[r2SCAN meta-GGA] Hf₁₆Zr₈Ge₇RuO₆₄ (P4̄2m, no. 111): net magnetization = 0.00 μB/atom
[LAK] Mg12Be12Al3Si22P47 (P1), no spin: crystallographic density D_x = 2.31 g cm⁻³
[r2SCAN meta-GGA] Sn5O6 (P21/c): B_0 = 30 GPa
[r2SCAN meta-GGA] Cs₂SrF₄ (I4/mmm, no. 139): B_0 = 34 GPa
[r2SCAN meta-GGA] Mg₇TiO₉ (100) surface (I4/mcm, no. 140): surface energy σ = 1.05 J/m²
[HSE06 hybrid DFT] PbHfO3 (Pbam): theoretical E_g = 3.75 eV; vs experimental value: band gap = 3.4 eV (perovskite, optical measurement)
[r2SCAN meta-GGA] WMn₂Pt₅ (Cmmm, no. 65): maximum on-site magnetic moment = 3.81 μB, magnetization = 0.67 T, Fermi-level spin polarization magnitude = 25 %, E(lowest non-FM order) − E(FM) = 59 meV per magnetic atom
[r2SCAN meta-GGA] ordered Hf₀.₇₅Zr₀.₂₅N (Pm3̄m, no. 221), hydrogen in an interstitial position (Hᵢ): single-atom hydrogen binding energy in the host = -1.44 eV, ΔV on adding one H atom = 3.2 Å^3, net spin moment change of the simulation cell after inserting one hydrogen atom = 0.00 μB